First-principles data

Pb₂ZrHfO₆ (lead zirconium hafnium oxide) [No. 160], +0.8% uniaxial strain along [0001] by DFT (r2SCAN) (remark: doubtful) => smallest first-neighbour distance of lead 2.435 Å, maximum distance from Pb to its first-shell neighbors 2.444 Å
CaLa₂Te₄ (calcium lanthanum telluride) [No. 122] by DFT (PBEsol) => formation energy per atom -1.62 eV/atom
GaAl₃As₃Sb [No. 8], +3% shear strain between [001] and [010] by DFT (LDA) => average distance from each atom to its closest neighbor 2.456 Å, smallest first-neighbour distance of arsenic 2.421 Å, maximum distance from As to its first-shell neighbors 2.489 Å
BC₂N [No. 17], -1.6% biaxial strain in the (010) plane by DFT (PBE) => lowest zone-center optical phonon frequency (negative if imaginary) 694.6 1/cm, orientationally averaged electronic relative permittivity ε_r,∞ 5.606
ordered GaTe₀.₅Se₀.₅, two-dimensional crystal, +2% uniaxial strain along a shortest lattice vector, other dimensions held by HSE06@PBE => calculated smallest valence-to-conduction band gap at the same k-point 1.753 eV
HfWO₄ (hafnium tungsten oxide) [No. 7], +1.6% biaxial strain in the (010) plane by DFT (PBE) => average DOS within approximately ±0.4 eV of the Fermi level 0.385 states/eV per atom, strain energy 6.123 meV per atom, mean in-plane normal stress in the tension-positive convention 5.634 GPa
Cd6ZnSTe6 [Cm], +1% biaxial strain in the (100) plane by HSE06@PBE => calculated smallest valence-to-conduction band gap at the same k-point 1.388 eV
intermetallic ScPdSn [No. 216] by DFT (PBEsol) => B_0 105 GPa
LiBiO3 [R-3c] by SevenNet-0 (machine-learned potential) => G_VRH 51.38 GPa, VRH Young's modulus 131.3 GPa, single-crystal elastic constant C11 178.2 GPa, single-crystal elastic constant C12 73.47 GPa, single-crystal elastic constant C13 66.37 GPa, single-crystal elastic constant C33 129.6 GPa
ordered MnSe₀.₅Te₀.₅ [No. 99] by LDA (VWN) => magnetic moment per atom 0.71 μ_B/atom
SnO2 [P42/nmc] by PET-MAD-S 1.6+D3(BJ) (machine-learned potential) => volume 11.3 A^3/atom; vs experimental value: SnO2 (P42/mnm): volume = 11.92 Å³/atom (diffraction)
ordered Mg₀.₂Zn₀.₈O [No. 8], +0.5% biaxial strain in the (100) plane by DFT (PBEsol) => calculated band gap 1.03 eV; vs experimental value: Mg0.2Zn0.8O (wurtzite, P63mc): band gap = 3.58 eV (film, 300 K, UV-Vis transmittance and reflectance)
Li₇TaO₆ (lithium tantalum oxide) [No. 146], +1.5% biaxial strain in the (0001) plane by DFT (r2SCAN) => hole effective mass (harmonic mean over directions) 1.214 m_0
MoRe3 [I4/mmm] by revPBE (remark: doubtful: it includes the strain energy of another functional's geometry) => relative energy E_rel (reference: Pmm2 structure) -5.88 meV per atom
titanium diselenide [No. 194], at 2 GPa by GFN1-xTB (tight binding) => average DOS within approximately ±0.2 eV of the Fermi level 0.849 states/eV per atom, ΔH relative to the 1T polytype 132.7 meV per atom
CdZn₆O₇ (cadmium zinc oxide) [No. 44] by mBJ => hole effective mass (harmonic mean over directions) 0.902 m_0